{"compound": "pseudo-orthorhombic CAS2", "method": "r2SCAN", "volume [Å³/atom]": 12.8, "observed": "CaAl2Si2O8 (P-1): volume = 12.86 Å³/atom (diffraction)"}